We ran GGA-PBEsol on GaInO3 (space group No. 161) ((0001)-plane biaxial strain: +1.6%) (remark: without LO-TO splitting) and found that its top zone-centre optical mode is 611 1/cm.
When MoWSe4 (space group No. 59) (+1% strain along the [010] axis, no transverse cell relaxation) is calculated with GFN1-xTB (tight binding) (remark: without LO-TO splitting), the top zone-centre optical mode is 305 1/cm.
We ran Stillinger-Weber (force field) on Cd2SSe (space group No. 160) ((0001)-plane biaxial strain: -2%) (remark: without LO-TO splitting) and found that its top zone-centre optical mode is 372 1/cm.
When PdPt8Fe7 (space group No. 65) is calculated with SevenNet-0 (machine-learned potential) (remark: without LO-TO splitting), the top zone-centre optical mode is 186 1/cm.
When B2 GaNi (space group No. 221) is calculated with GGA-PBE (remark: without LO-TO splitting), the top zone-centre optical mode is 199 1/cm.
When LiInTe2 (space group P3m1) is calculated with GGA-PBEsol (remark: without LO-TO splitting), the top zone-centre optical mode is 364 1/cm.
When Ni4SiTi3 (space group No. 6) is calculated with PET-OMat-S (machine-learned potential) (remark: without LO-TO splitting), the top zone-centre optical mode is 379 1/cm.
We ran SevenNet-0 (machine-learned potential) on NiPdAl2 (space group P21/m) (remark: without LO-TO splitting) and found that its top zone-centre optical mode is 320 1/cm.
We ran GGA-PBEsol on ZnHgS2 (space group No. 186) (ε_[11-20] = +1.6%, uniaxial) (remark: without LO-TO splitting) and found that its top zone-centre optical mode is 327 1/cm.
We ran MACE-MPA-0 (machine-learned potential) on PbGa4Si (space group No. 160) (remark: without LO-TO splitting) and found that its top zone-centre optical mode is 213 1/cm.
Measurements on SiC (3-layer polytype, F-43m) find a highest zone-centre phonon of 795 cm⁻¹ (Raman). When wurtzite carborundum is calculated with r²SCAN (remark: without LO-TO splitting), the top zone-centre optical mode is 847 1/cm.
We ran PET-OMat-S (machine-learned potential) on GaY2N3 (space group No. 139) (remark: without LO-TO splitting) and found that its top zone-centre optical mode is 694 1/cm.
When Bi2O2S (space group I4/mmm) is calculated with GGA-PBE (remark: without LO-TO splitting), the top zone-centre optical mode is 447 1/cm.
When BP (zinc blende, F-43m) at ambient pressure is measured, the highest zone-centre phonon is 794 cm⁻¹ (300 K, Raman scattering). We ran r²SCAN on wurtzite BP (space group P63mc) (at 10 GPa) (remark: without LO-TO splitting) and found that its top zone-centre optical mode is 859 1/cm.
When BiY4AsO4 (space group No. 12) is calculated with MACE-MPA-0 (machine-learned potential) (remark: without LO-TO splitting), the top zone-centre optical mode is 528 1/cm.
When Ge2CO6 (space group No. 5) is calculated with MACE-MPA-0 (machine-learned potential) (remark: without LO-TO splitting), the top zone-centre optical mode is 954 1/cm.
We ran GGA-PBEsol on MgTaNbO6 (space group P42nm) (+0.75% biaxial strain in the (001) plane) (remark: without LO-TO splitting) and found that its top zone-centre optical mode is 855 1/cm.
When ZnLi3 (space group No. 225) is calculated with GGA-PBEsol (remark: without LO-TO splitting), the top zone-centre optical mode is 377 1/cm.
When NaCs5Se3 (space group No. 189) is calculated with GGA-PBEsol (remark: without LO-TO splitting), the top zone-centre optical mode is 226 1/cm.
When a 2D sheet of Cd2AsBr is calculated with DFT-LDA (remark: doubtful: the k-mesh, or the interpolation on it, may be too coarse; without LO-TO splitting), the top zone-centre optical mode is 209 1/cm.
When Co9MoTaTi (space group No. 99) is calculated with SevenNet-0 (machine-learned potential) (remark: without LO-TO splitting), the top zone-centre optical mode is 229 1/cm.
As measured, unstrained CuCl (F-43m) has a highest zone-centre phonon of 166 cm⁻¹ (4.2 K, inelastic neutron scattering). When nantokite (copper monochloride) ((110)-plane biaxial strain: -0.75%) is calculated with GGA-PBEsol (remark: without LO-TO splitting), the top zone-centre optical mode is 195 1/cm.
Experiment gives unstrained GaSe0.5S0.5 (alloy, layered hexagonal, P63/mmc) a highest zone-centre phonon of 340 cm⁻¹ (Raman spectroscopy). We ran PBE+D3(BJ) on Ga2SeS (space group No. 186) (ε_[1-100] = -1%, uniaxial) (remark: without LO-TO splitting) and found that its top zone-centre optical mode is 337 1/cm.
When NaAuO2 (space group C2/m) is calculated with PBE+U (remark: without LO-TO splitting), the top zone-centre optical mode is 544 1/cm.
When ilmenite-type zinc tin trioxide (ε_biax = +3% in the (0001) plane, all other strains zero) is calculated with rigid-ion Morse (force field) (remark: without LO-TO splitting), the top zone-centre optical mode is 712 1/cm.
We ran PET-OMat-S (machine-learned potential) on Zr4Se3S (space group No. 221) (remark: without LO-TO splitting) and found that its top zone-centre optical mode is 213 1/cm.
When K3Cl2Br (space group No. 164) ((0001)-plane biaxial strain: +2%) is calculated with CHGNet 0.3.0 (machine-learned potential) (remark: without LO-TO splitting), the top zone-centre optical mode is 110 1/cm.
When WTaCN (space group No. 25) is calculated with SevenNet-l3i5 (machine-learned potential) (remark: without LO-TO splitting), the top zone-centre optical mode is 593 1/cm.
When Cd2SeTe (space group No. 160) ((0001)-plane biaxial strain: -1%) is calculated with r²SCAN+rVV10 (remark: without LO-TO splitting), the top zone-centre optical mode is 179 1/cm.
When a 2D sheet of molybdenum(IV) selenide (MoSe2) is calculated with GGA-PBE (remark: without LO-TO splitting), the top zone-centre optical mode is 344 1/cm.
When SnGe3O8 (space group No. 71) is calculated with GGA-PBEsol (remark: without LO-TO splitting), the top zone-centre optical mode is 819 1/cm.
When ZrAl2SrO6 (space group No. 123) is calculated with MACE-MPA-0 (machine-learned potential) (remark: without LO-TO splitting), the top zone-centre optical mode is 820 1/cm.